Calculated properties

[r²SCAN+rVV10] Ta2C(0001)/cubic C(111) stack, fit 2: shortest interfacial contact distance = 2.19 angstrom
[r²SCAN+U] rhombohedral LaCuO3: volume per atom = 11.5 Å3/atom; vs measured: volume = 11.54 Å³/atom (diffraction)
[r²SCAN+rVV10] Fm-3m Au(110) on I-43d Y2C3(110): work of separation per unit area = 2.75 J m-2, shortest interfacial contact distance = 2.21 angstrom, contact potential across the interface = 2.02 eV
[r²SCAN with HSE06 band edges] C49-TiSi2/InAs(001) metal-semiconductor junction (remark: this method failed a lab check: a barrier's change between two contacts on one III–V crystal; this method failed a lab check: a barrier's change between two nitrides or other such compounds on Si or Ge): Φ_Bn = -0.326 eV, Φ_Bp = 0.575 eV
[DFT (PBEsol)] ErIr2Pt [P4/mmm]: ΔH_f = -0.64 eV per atom
[DFT (r2SCAN)] LiGe2N3 [Cmc21]: magnetic moment per atom = 0.00 Bohr magnetons per atom
[r²SCAN+rVV10] Pt(111)/AgAlTe2(101) stack (remark: this method failed a lab check: work of separation): work of separation per unit area = 2.16 J m-2
[r²SCAN+rVV10 with HSE06 band edges] monolayer HfSe2 stacked on monolayer ZrSeS: conduction band offset (HfSe2 relative to ZrSeS) = 0.112 eV
[r²SCAN+rVV10] HfSiO4(110)/Na2Te(110) stack: work of separation per unit area = 0.905 J m-2, shortest interfacial contact distance = 2.20 angstrom, interface dipole barrier = 0.980 eV
[r²SCAN+rVV10 with HSE06 band edges] P-4m2 InGaSb2(100) [zincblende (110)] on P42/mnm MgF2(110): valence band offset (InGaSb2 relative to MgF2) = 6.57 eV, conduction band offset (InGaSb2 relative to MgF2) = -2.95 eV
[DFT (r2SCAN)] Zr solute in Cu: concentration derivative of the stacking fault energy = -1.70 mJ/m² per at.%, SFE of the solute-free matrix = 51.1 mJ/m², misfit volume ΔV = 11.8 Å³
[r²SCAN+rVV10 with HSE06 band edges] CaF2(111)/YSF(0001) heterointerface: valence band offset (CaF2 relative to YSF) = -2.84 eV, conduction band offset (CaF2 relative to YSF) = 3.12 eV